In the lab, TaAl3 (I4/mmm) shows a formation enthalpy of -95.3 kJ/mol (298 K, Knudsen effusion mass spectrometry). D022 TaAl3 (I4/mmm) was studied in r²SCAN+rVV10, corrected for spin-orbit coupling, where its formation energy equals -0.36 eV per atom.

Experimentally, MgWO4 (P2/c) has a bulk modulus of 160 GPa (wolframite, powder, high-pressure x-ray diffraction). wolframite-type MgWO4 (P2/c) was studied in r²SCAN+D4, where its bulk modulus equals 153 GPa.

jeppeite (potassium hexatitanate) was studied in optB86b-vdW, where its lattice constant a equals 15.592 Å, its lattice constant b equals 3.797 Å, its lattice constant c equals 9.146 Å and its cell angle β equals 99.68 degrees.

Within BEEF-vdW, C14 YOs₂ is found to have a volume of 18.2 Å³ per atom.

Experimentally, FeCr2O4 (Fd-3m) has a bulk modulus of 203.3 GPa (chromite, spinel, single crystal, 298 K, adiabatic). Within DFT-r2SCAN, spinel iron chromite is found to have a bulk modulus of 195 GPa.

When LiF (Fm-3m) is measured, the shear modulus is 48.46 GPa (rock salt, 297 K, adiabatic, Hill average from single-crystal constants, resonance), the Young's modulus is 91 GPa, the Poisson's ratio is 0.216 (NaCl structure, polycrystal, 298 K, Voigt-Reuss-Hill average of single-crystal constants, from single-crystal elastic constants), the C11 is 111.2 GPa (300 K) and the C12 is 44.3 GPa. rock-salt lithium fluoride was studied in revPBE, where its isotropic shear modulus equals 39.5 GPa, its isotropic Young's modulus equals 96.8 GPa, its isotropic Poisson's ratio equals 0.224, its elastic constant C11 equals 89.4 GPa, its elastic constant C12 equals 43.1 GPa and its elastic constant C13 equals 43.1 GPa.

Experiment gives CsF (Fm-3m) a band gap of 9.9 eV (rocksalt). Within HSE06+D3, rock-salt cesium fluoride (Fm3̄m) is found to have a calculated band gap of 7.38 eV.

rock-salt SmTe (Fm-3m) (4f electrons in the valence) was studied in DFT (LDA), where its magnetic moment equals 2.96 μB per atom.

Within r²SCAN+D4, zincochromite (zinc chromite) (remark: the highest polar mode's) is found to have a TO phonon at Γ of 613 cm⁻¹.

Experiment gives PbCrO4 (P21/c) a bulk modulus of 57 GPa (powder, 295 K, X-ray diffraction in a diamond cell). PbCrO4 (P21/c) was studied in revPBE, Reuss's bound, as under hydrostatic pressure (remark: it relaxed far from the starting structure), where its bulk modulus equals 15 GPa.

In the lab, Ba5Ta4O15 (P-3m1) shows an optical gap of 3.97 eV (hexagonal layered perovskite, powder, 298 K, UV-vis diffuse reflectance). Within G0W0 from HSE06, Ba₅Ta₄O₁₅ (P3̄m1) (with r2SCAN cell and atomic positions) is found to have a calculated band gap of 5.37 eV.

Within PBE0, La₃S₄ (I4̄3d) (remark: from a calculation that gave no moduli) is found to have an elastic constant C11 of 77.7 GPa, an elastic constant C12 of 79.0 GPa, an elastic constant C13 of 79.0 GPa, an elastic constant C33 of 77.7 GPa, an elastic constant C44 of 21.3 GPa and an elastic constant C66 of 21.3 GPa.

ErAu (Pm3̄m) was studied in revTPSS, where its formation energy equals -0.83 eV per atom.

In experiments on HfMo2 (Fd-3m), a = 7.55 Å (diffraction). Within DFT-PBE, HfMo₂ (Fd3̄m) is found to have a lattice constant a of 7.576 Å.

Measurements on CsYZnSe3 (Cmcm) find a = 4.141, b = 15.815, c = 10.928 Å (153 K, diffraction, on the paper's own axes). CsYZnSe₃ (Cmcm) was studied in MS2, where its lattice constant a equals 4.140 Å, its lattice constant b equals 16.064 Å and its lattice constant c equals 10.919 Å.

In the lab, SrCl2 (Fm-3m) shows a shear modulus of 14.69 GPa (fluorite, 300 K, Hill average from single-crystal constants, resonance), a Poisson's ratio of 0.328 (fluorite, 300 K, Hill average from single-crystal constants, resonance), a C11 of 70.2 GPa and a C12 of 16.4 GPa (195 K, ultrasonic pulse echo). Within r²SCAN+D3, fluorite-type strontium chloride (Fm3̄m) is found to have an isotropic shear modulus of 15.7 GPa, an isotropic Young's modulus of 41.6 GPa, an isotropic Poisson's ratio of 0.324, an elastic constant C11 of 76.7 GPa, an elastic constant C12 of 20.6 GPa and an elastic constant C13 of 20.6 GPa.

When AlP (F-43m) is measured, the Debye temperature is 687 K (300 K). Within RPBE, zinc-blende AlP (F-43m) is found to have a longitudinal speed of sound of 7.91 km/s, a transverse speed of sound of 4.55 km/s and a Debye temperature of 539 K.

As measured, TiAl (γ, P4/mmm) has a bulk modulus of 111 GPa. gamma-titanium aluminide (P4/mmm) was studied in optB88-vdW, where its bulk modulus equals 115 GPa.

Experimentally, Dy2O3 (Ia-3) has a formation enthalpy of -1863 kJ/mol (C-type, 298.15 K). Dy2O3 (Ia-3) was studied in vdW-DF-cx, where its formation energy equals -3.71 eV per atom.

B19 TiPd was studied in rVV10, where its spin moment of Ti equals 0.00 μB.

When Tl3TaS4 (I-43m) is measured, the band gap is 2.6 eV. Within B3LYP, Tl3TaS4 (I-43m) is found to have a calculated least direct gap of 3.62 eV.

Measurements on BaTi5O11 (P21/c) find a volume of 11.77 Å³/atom (diffraction). Within DFT-r2SCAN, BaTi5O11 (P21/c) is found to have a volume of 11.9 Å³ per atom.

Within r²SCAN+D3, Na₂CdGe₂Se₆ (Cc) is found to have a lattice constant a of 7.529 Å, a lattice constant b of 13.206 Å, a lattice constant c of 12.102 Å and a cell angle β of 98.44 degrees.

In the lab, Ni (Fm-3m) shows a shear modulus of 76 GPa (typical value), a Young's modulus of 210 GPa (fcc), a Poisson's ratio of 0.31 (fcc), a C11 of 245 GPa (single crystal, 300 K) and a C12 of 150 GPa (fcc, single crystal, 300 K). Within DFT (LDA), Ni (Fm-3m) is found to have an isotropic shear modulus of 115 GPa, an isotropic Young's modulus of 300 GPa, an isotropic Poisson's ratio of 0.304, an elastic constant C11 of 350 GPa, an elastic constant C12 of 208 GPa and an elastic constant C13 of 208 GPa.